Computed values

Q: What does r²SCAN+rVV10 give for trigonal ordered NbS$_{0.5}$Se$_{1.5}$ [P3m1]?
A: The mean atomic volume is 22.0 Å3/atom.

Task: estimate the rVV10 result for C12H11Cl3CoN6 [P-1] (at 1 GPa).
Answer: mean atomic volume 11.0 Å3/atom
Experimentally, C12H11Cl3CoN6 (P-1) at ambient pressure has a volume of 11.87 Å³/atom (100 K, diffraction).

Q: What does DFT (r2SCAN) give for trigonal GaAlCu$_3$NiHf$_2$ [P3m1] ((0001) plane strained biaxially by +2.25%)?
A: The mean atomic volume is 15.1 Å3/atom.

Q: What does r²SCAN+rVV10 give for KLiCdS2 [C2/m]?
A: The mean atomic volume is 24.4 Å3/atom.

Q: What does PET-OMAD-S (machine-learned potential) give for rhombohedral Ti$_3$HfC$_3$Si [R3m]?
A: The mean atomic volume is 12.0 Å3/atom.

Q: What does MEAM (force field) give for AlN [F-43m] (at 3 GPa)?
A: The mean atomic volume is 10.3 Å3/atom.
When AlN (P63mc) at ambient pressure is measured, the volume is 10.43 Å³/atom (diffraction).

Task: estimate the AM05 result for tetragonal BiLa$_2$As [P4/mmm].
Answer: mean atomic volume 32.1 Å3/atom

Q: What does EAM (force field) give for rhombohedral Ag$_6$Ta$_7$ [R$\bar{3}$m]?
A: The mean atomic volume is 18.2 Å3/atom.

Q: What does DFT-PBEsol give for tetragonal Cu2DySi2 [I4/mmm, tetragonal]?
A: The mean atomic volume is 15.3 Å3/atom.

Q: What does DFT-PBEsol give for tetragonal WSr$_2$O$_4$ [I4/mmm] ((100) plane strained biaxially by +1%)?
A: The mean atomic volume is 14.1 Å3/atom.

Q: What does SevenNet-0 (machine-learned potential) give for tetragonal GaIn$_5$Co$_8$Cu$_2$ [I4/mmm]?
A: The mean atomic volume is 14.1 Å3/atom.

Q: What does DFT-PBEsol give for SrMgPt4Sn2 [R-3m] (+1% uniaxial strain along [0001])?
A: The mean atomic volume is 19.9 Å3/atom.

Q: What does DFT-PBEsol give for TlAu2Sb [P4/mmm]?
A: The mean atomic volume is 23.2 Å3/atom.

Q: What does DFT (r2SCAN) give for tetragonal SnInMgSb [P4mm] (-0.75% uniaxial deformation along [001])?
A: The mean atomic volume is 25.7 Å3/atom.

Q: What does DFT (LDA) give for cubic AlFe$_2$Re [F$\bar{4}$3m]?
A: The mean atomic volume is 11.9 Å3/atom.

Q: What does PET-MAD-S 1.6 (machine-learned potential) give for triclinic Rb$_2$GeBr$_3$Cl$_2$I [P1] (Cm chemical order, 40% hetero-pairs)?
A: The mean atomic volume is 32.6 Å3/atom.

Task: estimate the hybrid DFT (HSE06) result for tetragonal PdSrSb$_3$ [I4mm].
Answer: mean atomic volume 27.2 Å3/atom

Q: What does hybrid DFT (HSE06) give for monoclinic Pd$_7$Pt$_3$Fe$_2$ [C2/m]?
A: The mean atomic volume is 14.7 Å3/atom.

Q: What does DFT-PBEsol give for tetragonal CuAgPS$_4$ [I$\bar{4}$]?
A: The mean atomic volume is 20.8 Å3/atom.

Q: What does hybrid DFT (HSE06) give for tetragonal GaCoMn [I4mm] (remark: doubtful)?
A: The mean atomic volume is 13.6 Å3/atom.

Q: What does DFT-PBEsol give for tetragonal GaAlCa$_2$N$_2$ [P4mm]?
A: The mean atomic volume is 15.6 Å3/atom.

Task: estimate the PET-OMat-S (machine-learned potential) result for tetragonal PtIrSr$_2$Si$_2$ [P$\bar{4}$m2].
Answer: mean atomic volume 24.5 Å3/atom

Task: estimate the rev-vdW-DF2 result for trigonal Sb$_2$Ga$_2$SSe$_5$ [P$\bar{3}$m1].
Answer: mean atomic volume 24.0 Å3/atom

Task: estimate the DFT (r2SCAN) result for monoclinic Al$_6$NiCoPt$_2$ [Pm] ((001) plane strained biaxially by +4.5%).
Answer: mean atomic volume 15.6 Å3/atom